DFT results

Within LDA, indium-site tin in delafossite AgInO2 (substituted fraction x = 1/7) (remark: doubtful: it includes the strain energy of another functional's geometry) is found to have an energy of substitution of 0.1 eV.
Within PBE, Na2BaMgN2O8 (P-3) is found to have a density of 3.667 g/cc, an average nearest-neighbor distance of 1.673 angstrom, an a of 5.070 angstrom, a cell length c of 7.397 angstrom and an average distance between N and its 4 nearest neighbours of 1.396 angstrom.
Within PBE, In6P4SbAs (C2) is found to have an average distance between As and its 4 nearest neighbours of 2.682 angstrom and an average distance between Sb and its 4 nearest neighbours of 2.799 angstrom.
Within r2SCAN, a (001) film of NiSi (about 8 Å thick, with Ge for the outermost Si) (remark: doubtful) is found to have a density of states within about 0.2 eV of the Fermi energy of 0.370 states/eV per atom.
Within MACE-MPA-0 (machine-learned potential), rhombohedral CdGeMgO6Sn (R3) is found to have a modulus of rigidity (Hill average) of 82.99 GPa, an E_VRH of 213.9 GPa, a C11 of 303.7 GPa, a C12 of 125.9 GPa, a C13 of 104.1 GPa and a C33 of 252.6 GPa.
monoclinic O5TaV (P21/m) was studied in r2SCAN, where its formation energy per atom equals -2.8 eV per atom.
a trigonal GaIn2P2Sb(11-20) slab (P3m1) (6.4 Å thick layer) was studied in PBEsol (remark: doubtful: it includes the strain energy of another functional's geometry), where its surface formation energy equals 0.6 J m⁻².
Within HSE06, tellurium-site bromine in trigonal MoSeTe (P-3m1) (1 in every 8, with +1.2% equibiaxial strain parallel to (0001) in the ordered crystal's frame) (remark: doubtful) is found to have a cell spin magnetic moment of 1 μ_B.
Within LDA, HfZrTi2Se8 (P3m1) is found to have a density of states within about 0.4 eV of the Fermi energy of 0.320 states/eV per atom.
Sc substituting for W in a sheet of WTe2 (1 in 12) was studied in PET-OMat-S (machine-learned potential), where its energy of substitution equals -1.9 eV.
Within rev-vdW-DF2, a nanosheet of monoclinic Hf4Se10Zr (C2/m) (2 layers thick) (remark: doubtful) is found to have an electron effective mass of 0.35 m_0.
Within PBEsol, a monoclinic Hf2N3Ti(100) slab (C2/m) (19.9 Å thick layer) is found to have a surface formation energy of 1.8 J m⁻².
Within PBEsol, monoclinic AlIn3N6Sc2 (C2/m) is found to have a lowest optical-branch frequency at the BZ center (negative for an imaginary mode) of 116.5 cm⁻¹, a mean clamped-ion dielectric constant of 8.798 and an isotropically averaged refractive index n(λ → ∞) of 2.966.
Within RPBE, a hexagonal Li2MgPb(0001) slab (P63/mmc) (13.0 Å thick layer) (remark: doubtful: the k-mesh, or the interpolation on it, may be too coarse) is found to have an E_vac − E_F of 2.8 eV.
a body-centered tetragonal In(110) slab (19.5 Å thick layer) was studied in PBE, where its average nearest-neighbor distance equals 3.360 angstrom and its geometric slab thickness excluding atomic radii equals 17.20 angstrom.
Within HSE06@PBE, a nanosheet of rhombohedral GaInSe2 (R3m) (thickness 1 layer) is found to have a calculated min. direct gap of 2.426 eV.
Within PET-OMAD-S (machine-learned potential), a neutral aluminum-on-indium antisite (site 3 of 4) in triclinic AlAs6GaIn4 (P1) (24-atom supercell, referenced to the pure elements) is found to have a formation enthalpy of -0.4 eV.
Within optB86b-vdW, a neutral sulfur-on-tellurium antisite (next to 3 Sb) in a sheet of S2Sb2SnTe2 (28-atom simulation cell, biaxially strained in-plane by -0.5%) (remark: doubtful) is found to have an ionization potential (IP) of 4.7 eV.
Within r2SCAN+rVV10, a nanosheet of monoclinic Hf2S5Se3Sn2 (Cm) (2 layers thick) (remark: doubtful) is found to have an electron affinity of 6.3 eV.
The neutral carbon vacancy in orthorhombic CGe2Si (Pmn21) (32-atom supercell, referenced to the pure elements) was studied in LDA (remark: doubtful: it includes the strain energy of another functional's geometry), where its formation enthalpy equals 1.5 eV.
Within optB88-vdW, Cu3Au-type Cu3Pt (remark: doubtful: it includes the strain energy of another functional's geometry) is found to have a formation energy per atom of -0.1 eV per atom. Experiment gives Cu3Pt (Pm-3m) a formation enthalpy of -43.2 kJ/mol.
trigonal Br2Pb (P-3m1) was studied in rev-vdW-DF2, where its formation energy per atom equals -1.1 eV per atom. Measurements on Br2Pb (orthorhombic, Pnma) find a formation enthalpy of -278.7 kJ/mol (298 K).
rokühnite (Cl2FeH4O2) was studied in PBEsol+U (remark: doubtful: it relaxed to a cell whose proportions differ from the given one's by over 8%), where its calculated VBM–CBM gap equals 0.0 eV.
Within PBE, the neutral zirconium vacancy in trigonal C2Hf2NZr (P3m1) (+2.4% biaxial strain in the (0001) plane, 24-atom supercell) is found to have a density of states within about 0.4 eV of the Fermi energy of 0.240 states/eV per atom.
a monoclinic AlGaO3(100) slab (17.9 Å thick layer) was studied in r2SCAN, where its calculated min. direct gap equals 4.183 eV. In the lab, AlGaO3 (alloy, R-3c) shows a band gap of 6.45 eV (film, XPS energy-loss onset).
Within SCAN, a neutral chlorine self-interstitial in β-ClNZr (24-atom supercell, referenced to the pure elements) (remark: doubtful: it includes the strain energy of another functional's geometry) is found to have a formation enthalpy of 3.2 eV.
Within LDA, monoclinic Al3InO6 (Cm) is found to have a calculated VBM–CBM gap of 2.9 eV.
a CSnTi2 MAX phase(11-20) slab (P63/mmc) (4.8 Å thick layer) was studied in CHGNet 0.3.0 (machine-learned potential), where its surface formation energy equals 1.5 J m⁻².
Within SCAN, trigonal CGe3SiSn3 (P3m1) is found to have a density of states within about 0.4 eV of the Fermi energy of 0.253 states/eV per atom.
Within MACE-MPA-0 (machine-learned potential), monoclinic S5Ta3Te (Cm) (remark: doubtful: it includes the strain energy of another functional's geometry) is found to have a formation energy per atom of -0.9 eV per atom.
a wurtzite AlP(11-20) slab (7.8 Å thick layer) was studied in PBE+rVV10L (remark: doubtful: it includes the strain energy of another functional's geometry), where its surface formation energy equals 0.9 J m⁻².
Within PBE+D3(BJ), an AlAs(110) slab (10.1 Å thick layer) is found to have an ionization potential (IP) of 5.3 eV. When AlAs (F-43m) is measured, the ionisation energy is 6 eV.